| Formula | Symmetry | Case | measured | Theory | Remark | Result |
|---|---|---|---|---|---|---|
| Hf2Zr2Se5Te3 | Pm | - | - | optPBE-vdW | - | V/N 28.8 Å3/atom |
| monoclinic Al1 As2 In3 P1 Sb1 | Cm, #8 | - | - | PBEsol | without LO-TO splitting | ω_max(Γ) 361 cm^-1 |
| Mg3Pt2Ag | P4/mmm | - | - | PBEsol | - | intrinsic resistivity at 300 K 4.2 micro-ohm cm |
| wurtz-stannite Ag2CdSiS4 | - | +1.6% biaxial strain parallel to (010) | - | r2SCAN+D4 | - | V/N 22.2 Å3/atom |
| NiV | Pm-3m | on the lattice of MoV | - | HSEsol | - | net spin moment 1.50 μB/atom |
| tetragonal Hf1 Ni2 Pt4 Zr1 | I4/mmm, #139 | - | - | HSE06 | - | computed band-gap energy 0.00 eV |
| triclinic Al2 Ir1 Ti2 | P-1, #2 | - | - | PBEsol | doubtful: it relaxed to a cell whose proportions differ from the given one's by over 8% | computed band-gap energy 0.00 eV |
| orthorhombic As1 Ga2 In3 P4 | Imm2, #44 | - | - | PBEsol | without LO-TO splitting | ω_max(Γ) 346 cm^-1 |
| BaInBi | P3m1 | - | - | PET-MAD-S 1.6 (machine-learned potential) | - | heat of formation -0.76 eV/atom |
| cubic Pd1 Zr3 | Pm-3n, #223 | - | - | PBEsol | - | softest optical mode frequency at q = 0 (negative if unstable) 97.17 cm^-1 |
| CaPd2Al | Pmmn | - | - | PBEsol | - | polycrystalline shear modulus in the Voigt-Reuss-Hill approximation 24.58 GPa; Hill-averaged Young's modulus 64.89 GPa; ν_VRH 0.320; polycrystalline longitudinal elastic wave velocity vl 3.948 km s⁻¹; transverse wave speed cT in a polycrystalline solid 2.031 km s⁻¹; θD from elastic constants 251.6 K |
| monoclinic S3 Se1 Sn1 Ti1 | Pm, #6 | at 4 gigapascals | - | r2SCAN+D3(BJ) | - | softest optical mode frequency at q = 0 (negative if unstable) 14.85 cm^-1 |
| monoclinic Be3 Pb1 S1 Se2 Te1 | Cm, #8 | - | - | PBEsol | - | softest optical mode frequency at q = 0 (negative if unstable) 73.36 cm^-1; mean electronic dielectric constant ε∞ 9.362; directionally averaged long-wavelength refractive index 3.060 |
| trigonal In2 Mg3 Pd4 | P-3m1, #164 | - | - | PBEsol | - | density of states N(E) averaged over approximately EF ± 0.2 eV 0.361 states/eV per atom |
| HfVW | P3m1 | - | - | LAK | - | density of states N(E) averaged over approximately EF ± 0.2 eV 0.968 states/eV per atom; average band velocity magnitude at EF 2.955 10⁵ m/s |
| hexagonal Mo3 Se8 W1 | P-6m2, #187 | uniaxially strained by -1.5% along [11-20] | - | PET-OMAD-S+D3(BJ) (machine-learned potential) | without LO-TO splitting | ω_max(Γ) 360 cm^-1 |
| Mn3CdN | Pm-3m | on the lattice of Mn3ZnN | - | PBEsol+DMFT | - | largest screened d-shell local moment in the paramagnetic phase 2.972 Bohr magnetons; largest instantaneous d-shell magnetic moment 3.268 Bohr magnetons |
| rhombohedral N4 Zr3 | R-3m, #166 | - | - | PBEsol | doubtful | lattice thermal conductivity parallel to c (300 K) 7.409 W/(m·K) |
| trigonal Ba3 Hf1 O9 Ti1 Zr1 | P3m1, #156 | -1% biaxial strain parallel to (0001) | - | HSE06 | - | computed minimum direct energy gap 4.333 eV; strain energy per atom 3.097 meV per atom; mean in-plane stress (negative in compression) -3.609 GPa |
| orthorhombic Bi1 Na1 O6 Zr2 | Imm2, #44 | - | - | r2SCAN | without LO-TO splitting | ω_max(Γ) 775 cm^-1 |
| AlNbO4 | Pnc2 | +1.6% uniaxial strain along [100] | - | TM | - | V/N 10.2 Å3/atom |
| beta-BaZrF6 | - | - | volume = 15.02 Å³/atom (293 K, diffraction) | LDA | doubtful: it relaxed to a cell whose proportions differ from the given one's by over 8% | V/N 13.9 Å3/atom |
| hexagonal Ac1 K1 Te2 | P6_3/mmc, #194 | - | - | r2SCAN+D4+SOC | - | heat of formation -1.75 eV/atom |
| V4Ir | C2/m | - | - | MACE-MPA-0 (machine-learned potential) | - | softest optical mode frequency at q = 0 (negative if unstable) 110.4 cm^-1 |
| rhombohedral Al1 Ga1 N2 | R-3m, #166 | - | - | PBEsol | - | computed band-gap energy 2.33 eV |
| orthorhombic Cl3 Cs2 Tl1 | Immm, #71 | -1.5% biaxial strain parallel to (001) | - | SCAN+rVV10 | - | strain energy per atom 1.844 meV per atom; mean in-plane stress (negative in compression) -0.457 GPa |
| monoclinic Br2 I3 In1 K4 | C2/m, #12 | uniaxially strained by +3% along [010] | - | HLE16 | - | mean electronic dielectric constant ε∞ 2.556; directionally averaged long-wavelength refractive index 1.599 |
| triclinic Br4 Ga1 Hg1 | P-1, #2 | at 4.5 gigapascals | - | HSE06+D3(BJ) | - | V/N 25.4 Å3/atom |
| rhombohedral Al2 As5 In3 | R3m, #160 | - | - | r2SCAN | - | softest optical mode frequency at q = 0 (negative if unstable) 35.32 cm^-1 |
| monoclinic Pt3 S1 Se4 Te1 | Cm, #8 | - | - | r2SCAN+rVV10 | - | length of lattice vector a 6.507 Å; b 11.28 Å; lattice parameter c 5.229 Å; density 9.183 g/cc; average nearest-neighbour interatomic distance 2.495 Å; angle β between the conventional lattice vectors a and c 90.60 degrees |
| Pt2CuAl6 | P-3m1 | - | - | TM | - | density of states N(E) averaged over approximately EF ± 0.2 eV 0.340 states/eV per atom |
| hexagonal Ga1 Pd1 Sc1 | P-6m2, #187 | - | - | PBEsol | - | density of states N(E) averaged over approximately EF ± 0.2 eV 0.577 states/eV per atom; average band velocity magnitude at EF 4.480 10⁵ m/s; polycrystalline shear modulus in the Voigt-Reuss-Hill approximation 42.58 GPa; Hill-averaged Young's modulus 113.5 GPa; stiffness matrix element C11 219.6 GPa; stiffness matrix element C12 132.6 GPa |